First-principles data

At the PBEsol level, MgBC (P6₃/mmc, #194) shows a V/N of 8.7 Å3/atom.
At the r²SCAN level, Hf₂MnMgN₄ (I4̄m2, #119) shows a V/N of 11.2 Å3/atom.
According to r2SCAN+rVV10, Hg₂Lu (P6/mmm, #191) has a V/N of 22.3 Å3/atom.
According to r²SCAN, Ag₂TlS₂ (I4/mmm, #139) has a V/N of 22.6 Å3/atom.
At the r2SCAN+rVV10 level, Cs₂BrCl₅ (P2₁/m, #11) shows a V/N of 33.3 Å3/atom.
At the r²SCAN level, Pb₂TlTe₂Br (I4/mmm, #139) shows a V/N of 35.9 Å3/atom.
According to r²SCAN, RbCaN₆Br (Cmmm, #65) has a V/N of 24.8 Å3/atom.
According to r2SCAN+rVV10, InKI₂Br₂ (Cc, #9) has a V/N of 41.0 Å3/atom.
According to r2SCAN+rVV10, SnYTlCl₆ (P3, #143) has a V/N of 24.6 Å3/atom.
At the r2SCAN+rVV10 level, Nb₂InNaTe₄ (P3̄m1, #164) shows a V/N of 25.9 Å3/atom.
At the r2SCAN+rVV10 level, Be₂LiNaF₆ (I4̄2d, #122) shows a V/N of 12.3 Å3/atom.
At the PBEsol level, Li₉B₃Sb₂ (Immm, #71) shows a V/N of 15.2 Å3/atom.
At the r²SCAN level, Li4IrH3 (P-6m2) shows a V/N of 9.0 Å3/atom.
According to r²SCAN, NbIn₂S₂ (R3m, #160) has a V/N of 22.2 Å3/atom.
As measured, VSmO4 (I41/amd) has a volume of 13.89 Å³/atom (diffraction). At the r²SCAN level, VSmO₄ (P2₁/c, #14) shows a V/N of 12.9 Å3/atom.
According to r²SCAN, Th2MoC2 (P21/m) has a V/N of 18.5 Å3/atom.
According to r2SCAN+rVV10, PbTlCl₃ (Cmcm, #63) has a V/N of 29.9 Å3/atom.
Experiment gives LuB2 (P6/mmm) a volume of 11.26 Å³/atom (diffraction). According to r²SCAN, AlB2-type LuB2 (P6/mmm) has a V/N of 11.2 Å3/atom.
According to r²SCAN, GaIn₂ScBr₆ (Fm3̄m, #225) has a V/N of 34.1 Å3/atom.
At the r2SCAN+rVV10 level, Na2InPb (P4/mmm) shows a V/N of 26.4 Å3/atom.
When Rb2O (Fm-3m) is measured, the volume is 25.52 Å³/atom (diffraction). According to r2SCAN+rVV10, Rb₂O (Pnma, #62) has a V/N of 22.9 Å3/atom.
According to r2SCAN+rVV10, Cs2GeBrCl3 (Imm2) has a V/N of 35.2 Å3/atom.
According to r²SCAN, cubic LaH₃ has a V/N of 10.9 Å3/atom.
At the r²SCAN level, Ca4TiGe3N8 (P-4) shows a V/N of 13.5 Å3/atom.
At the r²SCAN level, ZnBa₂Se₃ (Pnma, #62) shows a V/N of 30.1 Å3/atom.
At the r2SCAN+rVV10 level, Pt₆NdB₂ (P6/mmm, #191) shows a V/N of 16.5 Å3/atom.
According to r²SCAN, YSi (Pnma, #62) has a V/N of 22.6 Å3/atom.
According to r2SCAN+rVV10, ZnLuKPo₃ (Cmcm, #63) has a V/N of 33.6 Å3/atom.
According to r2SCAN+D4, Te2O3F2 (P-1) has a V/N of 14.4 Å3/atom.
At the r²SCAN level, Hf2TiCS2 (R-3m) shows a V/N of 14.9 Å3/atom.
When Na2O (Fm-3m) is measured, the volume is 14.25 Å³/atom (diffraction). According to rev-vdW-DF2, antifluorite Na₂O has a V/N of 14.2 Å3/atom.
Experiment gives TiTe (P63/mmc) a volume of 20.34 Å³/atom (diffraction). According to rev-vdW-DF2, TiTe (P6̄m2, #187) has a V/N of 21.0 Å3/atom.